* CH3CH2CH3(ads) on Ru(10-11): optB88-vdW//rev-vdW-DF2 (remark: the same calculation in rev-vdW-DF2 missed its lab check on binding energies) harmonic ΔG_ads at 200 °C, 10 Pa 0.55 eV, harmonic ΔG_ads at 300 °C, 10 Pa 0.77 eV, harmonic ΔG_ads at 400 °C, 10 Pa 0.99 eV
* gaseous S2F2, name: disulfur difluoride: CCSD(T)//ωB97X-D3(BJ) VIE 10.97 eV, AIE 10.30 eV, electron affinity (adiabatic) 1.32 eV
* a-InGaZnO4 (low density, 4.75 g/cc), O atom (bonded to 1 In, 2 Ga and 1 Zn; 3.33 Å from the defect) at interstitial H (charge -1; as H on metal; nearest metals In at 1.8 Å, Ga at 3.0 Å, Ga at 3.0 Å, In at 3.0 Å and Zn at 3.1 Å): r2SCAN (remark: such values missed their lab check; a learned potential made the glass; usually not the lowest form at this charge) nuclear quadrupole coupling constant C_Q of ¹⁷O -3.33 MHz, asymmetry parameter of the nuclear quadrupole interaction 0.67
* Hf-alloyed SrTiO3 perovskite with 6 Hf on the Ti sublattice per 8 formula units, one quasi-random cell, stress-free, space group P21, pseudocubic axes a ≤ b ≤ c: r2SCAN+rVV10 (remark: not checked against measurements; omits the quantum motion that keeps real SrTiO3 non-polar; includes local shifts around the defects) average a-axis polar displacement of titanium atoms 0.000 angstrom, avg. Ti polar shift ∥ b 0.000 angstrom, polar displacement parallel to c averaged over titanium sites 0.127 angstrom
* amorphous In-Zn oxide (In:Zn = 1:3), Zn atom (bonded to 4 O; 3.95 Å from the defect) at an O vacancy (charge +2; the missing O was bonded to 2 In and 2 Zn; nearest metals In at 2.2 Å, Zn at 2.5 Å, Zn at 2.5 Å, In at 2.7 Å and In at 3.2 Å): HSE06 on r2SCAN geometries (remark: such values missed their lab check; a learned potential made the glass; the sign means little, as η is near 1) ⁶⁷Zn quadrupolar coupling constant C_Q 8.8 MHz
* gas-phase dissociative electron attachment e⁻ + AlCl2(Me-amd) → AlCl2 + Me-amd⁻, Me-amd: N,N'-dimethylacetamidinato: PBE0-D3(BJ)//ωB97X-D3(BJ) (remark: not checked against measurements) minimum energy thermochemically required for the reaction at 0 K 3.58 eV
* clean (10-10) surface of GaN, O atom (bonded to H and C, and to Ga of the surface; donating an H bond to N) of intact adsorbed EtOH, coverage 1.01 per nm²: PBEsol ΔSCF on r2SCAN+rVV10 geometries (remark: its lab check passed, but had no case like this; at best metastable, as a reacted form is lower) O 1s XPS binding energy referred to the vacuum level of the surface before adsorption and calibrated to a single measured peak 537.44 eV
* bare TiN(100) slab, reaction MoO2Cl2 → MoO2Cl* + Cl* at a full inhibitor layer of pyridine (bound by pyridine → C5H4N* + ½ H2; 4.5 per nm²), less one molecule per cell,, 1.78 nm² cell: optB88-vdW//r2SCAN+rVV10 (remark: not checked against measurements; from a constrained structure, not a true saddle) ETS relative to the separated reactants -1.50 eV, ΔETS, inhibited minus uninhibited surface, each at its best site 1.98 eV
* bare C54-TiSi2(001), (cyclopentadienyl)tris(dimethylamido)hafnium adsorbed, 1.57 nm² cell: r2SCAN+rVV10 (remark: not checked against measurements; the adsorbed molecule has a nearly broken bond; the slab has a lower form) E_ads of the molecule (negative = bound) -2.32 eV
* one Hf atom on free-standing monolayer 1H-MoS2 with one S vacancy in the upper face: r2SCAN+rVV10 (remark: not checked against measurements; from below, a trap on the path costs more to leave) Ea for penetration of the sheet from above, from the landing site 5.08 eV, through-sheet diffusion barrier from below, starting at the landing site 1.80 eV
* Al5 Ba5 Pb1 (#187): r2SCAN unit-cell parameter a 6.098 angstrom, cell length c 11.226 angstrom [measured: a = 6.069, c = 11.12 Å (diffraction)]
* amorphous In-Ga mixed oxide with a molar In-to-Ga ratio of 1:1, O atom (neighbours Ga at 1.84 Å (which has 4 O), In at 2.15 Å (5 O), In at 2.18 Å (6 O)), defect-free, quenched sample 3, 1 eV broadening, energy scale calibrated to ZnO's measured peak: r2SCAN with a full core hole (remark: not checked against measurements; a learned potential made the glass) O K-edge absorption cross section at the 1st of 3 peaks 0.96 Mb, O K-edge absorption cross section at the 2nd of 3 peaks 0.77 Mb, O K-edge NEXAFS cross section at the 3rd of 3 maxima 0.78 Mb
* C (Fd-3m), O on C's site next to a vacancy of C, charge -2, spin 1, about Cs symmetry, nucleus: C with 4 C at 1.54 to 1.56 Å, 4.42 Å from the atom with the most spin, mean of 2 alike: HSE06 ¹³C isotropic hyperfine parameter a_iso 14.7 MHz, anisotropic ¹³C HFC A_aniso (A∥ = A_iso + 2A_aniso) 1.86 MHz, Voronoi spin population of the atom 0.029 electrons, s contribution to the site's PAW-sphere spin magnetisation 0.004 electrons, spin-up minus spin-down p occupation in the atom's PAW sphere 0.018 electrons
* gas-phase reaction Al(CH3CH(CH2)CH3)I2 → Al(CH3)I2 + CH3CHCH2: ωB97M-V//PBE0-D3(BJ) (remark: not checked against measurements) ΔH_298K of reaction 81.9 kJ mol⁻¹
* BH(ads) on B-precovered Mo(110) with an B areal density of 23.2 × 10^14 cm⁻², 1.12 nm² cell: RPBE//rev-vdW-DF2 (remark: the same calculation in rev-vdW-DF2 missed its lab check on clean surfaces) formation energy with BH3(g) and H2(g) as reference states -1.90 eV, adsorption energy difference from the bare surface (positive if weaker) -0.55 eV
* OSG network (SiCOH) of composition Si27C18O45H54 with 1.5 silicon atoms per CH3 group, reaction Si-O + H2O → Si-OH + H-O of one molecule with one Si-O bond, at the bond with the lowest transition state found: r2SCAN+rVV10 (remark: barely checked against measurements; the glass is a bond-switching model; probably about 0.2 eV too low, to judge by coupled cluster on molecules) ΔE‡ relative to the molecule's lowest minimum beside the bond 1.31 eV
* β-Ga2O3 (C2/m), interstitial Ga, charge +2, spin 1/2, about Cs symmetry, nucleus: Ga with 4 O at 1.86 to 2.00 Å and 1 Ga at 2.49 Å, part of the defect, 2.49 Å from the atom with the most spin: HSE06 (remark: this charge is never the stable one) nuclear quadrupole coupling constant (NQCC) of gallium-69 -21.0 MHz, nuclear quadrupole coupling asymmetry η 0.50, Voronoi spin population of the atom 0.175 electrons, s contribution to the site's PAW-sphere spin magnetisation 0.047 electrons, spin-up minus spin-down p occupation in the atom's PAW sphere 0.052 electrons, d-projected spin magnetization within the atom's PAW sphere 0.029 electrons
* W⁻ production from gas-phase WO by electron attachment with O atom loss: PBE0-D3(BJ)//ωB97X-D3(BJ) (remark: not checked against measurements; includes a large, rough spin-orbit shift; a ground state's spin is unsure) minimum energy thermochemically required for the reaction at 0 K 6.05 eV
* ferroelectric orthorhombic (Pca2_1) HfO2 with 1.56% uncompensated oxygen vacancies (per O site), (001) film at +2% biaxial strain, Hf32O63 cell: HSE06 on r2SCAN+rVV10 geometries (remark: not checked against measurements) computed band gap (counting any defect levels) 2.64 eV
* L12 NbRu3, (111) top surface, current in that plane and perpendicular to [10-1], single crystal with fully diffuse surfaces: r2SCAN + a Boltzmann size-effect model (remark: not checked against measurements; its bulk resistivity comes from a calculation that missed its lab check) square-wire resistivity at 295 K and 5 nm linewidth 23.0 μΩ·cm, square-wire resistivity at 295 K and 10 nm linewidth 17.9 μΩ·cm, square-wire resistivity at 295 K and 20 nm linewidth 15.3 μΩ·cm
* freestanding (001)-oriented HfO2 thin film 6 cation layers thick, cut from the ferroelectric orthorhombic Pca2_1 phase, polar axis c, with 1 NH3 taken up on each face per 26 Å² cell, faces named by its polarization as cut: r2SCAN+rVV10 (remark: not checked against measurements; the film left that phase as it relaxed, and what it became depends on the search) relaxation of the metal-layer spacing d_1,2 compared with the bulk crystal (first layer on the positive side of the polarization) -10.2 %, relaxation of the metal-layer spacing d_2,3 compared with the bulk crystal (first layer on the positive side of the polarization) 12.1 %, relaxation of the metal-layer spacing d_3,4 compared with the bulk crystal (first layer on the positive side of the polarization) -9.2 %, relaxation of the metal-layer spacing d_4,5 compared with the bulk crystal (first layer on the positive side of the polarization) 12.1 %, relaxation of the metal-layer spacing d_5,6 compared with the bulk crystal (first layer on the positive side of the polarization) -10.2 %
* SiO2 on polar-face GaN, N atom (bonded to 4 Ga at 1.89 to 2.05 Å; 4.7 Å from the defect's centre; 1.2 Å into the GaN from the interface at the N face (000-1) of GaN) at an N vacancy (charge +3; 5.9 Å into the GaN from the interface at the N face (000-1) of GaN) in a stack: PBEsol ΔSCF on HSE06 geometries (remark: atoms' shifts narrowly missed their lab check; one small model of the interface; not converged with the cell's size) N 1s XPS chemical shift relative to the average binding energy inside defect-free GaN 0.38 eV, initial-state contribution to the N 1s core-level shift relative to the mean line position inside defect-free GaN 0.23 eV
* electron-attachment-induced fragmentation of vapor-phase SiBrI3 into SiBrI2⁻ and neutral I: CCSD(T)//ωB97X-D3(BJ) (remark: not checked against measurements) minimum energy thermochemically required for the reaction at 0 K -0.42 eV
* gas-phase reaction AlMe2Cl → AlMe2 + Cl: a collision-limit estimate on PBE0-D3(BJ) (remark: not checked against measurements) log10(k∞,max/s⁻¹) at 200 °C -38.7, log10(k∞,max/s⁻¹) at 300 °C -29.0, log10(k∞,max/s⁻¹) at 400 °C -22.3
* decomposition of the NO adsorbate to N and O adatoms on silicon-terminated Mo5Si3(110): rev-vdW-DF2 d(N–O) at the transition state for the bond being cleaved 1.88 angstrom, magnitude of the imaginary frequency at the transition state in the rigid-slab approximation 384 cm⁻¹, transition-state net Bader charge of the adsorbate -1.93 e, ZPE correction to Ea,fwd -0.05 eV
* reactant complex of the gas-phase protolysis Ru(EtCp)(dmpd) + HCOOH → Ru(EtCp)(HCOO) + Hdmpd, singlet; Hdmpd: 2,4-dimethyl-1,3-pentadiene, dmpd: 2,4-dimethylpentadienyl: ωB97M-V//ωB97X-D3(BJ) (remark: not checked against measurements) relative enthalpy ΔH at 298 K (isolated reactants taken as zero) -39.8 kJ mol⁻¹
* amorphous oxide with a metal composition of In:Ga:Zn = 2:1:3, In atom (bonded to 6 O; 2.15 Å from the defect) at an O vacancy (charge +2; the missing O was bonded to 2 In, 1 Ga and 1 Zn; nearest metals In at 2.2 Å, Ga at 2.3 Å, In at 2.3 Å, Zn at 2.9 Å and Zn at 3.4 Å): LAK on r2SCAN geometries (remark: such values missed their lab check, which had only other elements; a learned potential made the glass; includes a lasting rearrangement of the glass) ¹¹⁵In quadrupolar coupling constant C_Q 323 MHz
* gas-phase reaction [InH2(OiPr)]2 → 2 InH2(OiPr): a collision-limit estimate on ωB97M-V//PBE0-D3(BJ) (remark: not checked against measurements) log10(k∞,max/s⁻¹) at 200 °C -3.4, log10(k∞,max/s⁻¹) at 300 °C 0.8, log10(k∞,max/s⁻¹) at 400 °C 3.8
* wurtzite Al0.67Sc0.33N in which Mg replaces 12.5% of the cations and 4.17% of the N sites are left vacant for charge compensation, stress-free, one quasi-random Al26Sc16Mg6N46 cell: LDA static relative permittivity εr normal to c at constant strain 10.27, static dielectric tensor component ε33 at fixed strain 16.24
* methyl-functionalized amorphous SiO2 (model of SiOCH) with 2.8 Si-CH3/nm² and 1.4 OH/nm², inhibitor layer of octylphosphonic acid (bound by OctPO3H2 + OH* → PC8H18O3* + H2O), 1.45 nm² cell: optB88-vdW//r2SCAN+rVV10 (remark: r2SCAN+rVV10 missed its lab check on layers' densities and losses; another form might fill its gaps; one patch of a glass that a learned potential made; the slab may have a lower form) stepwise reaction energy per added molecule for a coverage increase from 0 to 0.7 molecules/nm² -0.91 eV, stepwise reaction energy per added molecule for a coverage increase from 0.7 to 1.4 molecules/nm² -0.06 eV
* gaseous TaCl(OEt)⁺, triplet, cation of: chloro(ethoxo)tantalum: B2GP-PLYP-D3(BJ)//ωB97X-D3(BJ) (remark: the singlet is spin-contaminated, so the true gap is probably about twice this; a ground state's spin is unsure) triplet-to-singlet electronic energy change 0.12 eV
* La_Hf–V_O pair at the 180° domain wall lying in the (010) plane of the polar o-phase (Pca2₁) of Hf0.5Zr0.5O2, with the tetragonal pattern kept and the polar layers in register, cations ordered in planes that alternate along c, charge +1, defect at (0, 0, 0) and (0.25, -0.25, 0.25) of the non-polar parent's cell, 3-fold O site, one defect per 53 Å² of wall, wall moving with oxygen staying in its cation tetrahedron: HSE06 on r2SCAN+rVV10 geometries (remark: not checked against measurements; the defect changes its form as the wall passes; a layer can be half reversed, so the wall's places are only nominal; the defect's form is only metastable; the wall slides freely from some places; no true barrier, as the top lies below an end in this method; uncorrected for its images' field, which can attract the wall) energy barrier for the domain wall to step through the defect in the easier direction -0.012 eV, harder-direction activation barrier for a domain-wall step across the defect 1.334 eV